[PET-OMat-S (machine-learned potential)] NiHfSi [F-43m], +0.75% [001] uniaxial strain (remark: without LO-TO splitting): top zone-centre optical mode = 307 cm^-1
[r²SCAN] Na2Au2TeSe [P4mm] (remark: without LO-TO splitting): top zone-centre optical mode = 168 cm^-1
[rev-vdW-DF2] hexagonal BN, uniaxially strained by +1.6% along [11-20], zero transverse strain (remark: without LO-TO splitting): top zone-centre optical mode = 1313 cm^-1; vs observed: unstrained BN (hexagonal, P63/mmc): highest zone-centre phonon = 1370 cm⁻¹ (Lorentz oscillator parameters from literature infrared data)
[PBEsol] NbP [I41md] (remark: without LO-TO splitting): top zone-centre optical mode = 392 cm^-1; vs observed: highest zone-centre phonon = 389.2 cm⁻¹ (non-centrosymmetric body-centred tetragonal (NbAs type), single crystal, 300 K, polarized micro-Raman)
[PBEsol] cubic SnRb2Br6, pressurized to 3 GPa (remark: without LO-TO splitting): top zone-centre optical mode = 229 cm^-1
[SevenNet-0 (machine-learned potential)] ZrSi2C3 [P63mc] (remark: without LO-TO splitting): top zone-centre optical mode = 851 cm^-1
[PBEsol] double perovskite BiCuCs2Cl6 [Fm-3m], pressurized to 4 GPa (remark: without LO-TO splitting): top zone-centre optical mode = 319 cm^-1
[LDA] rock-salt CaS [Fm-3m] (remark: without LO-TO splitting): top zone-centre optical mode = 243 cm^-1; vs observed: highest zone-centre phonon = 229 cm⁻¹ (single crystal, infrared reflection)
[PET-OMat-S (machine-learned potential)] Cu2Te [Fm-3m] (remark: without LO-TO splitting): top zone-centre optical mode = 109 cm^-1
[r²SCAN] WTaS4, free-standing 2D crystal (remark: without LO-TO splitting): top zone-centre optical mode = 404 cm^-1
[PBEsol] Sn3N4 [P31c] (remark: without LO-TO splitting): top zone-centre optical mode = 753 cm^-1
[PBE] MoS2, free-standing 2D crystal, in the MoSe2 lattice (remark: without LO-TO splitting): top zone-centre optical mode = 436 cm^-1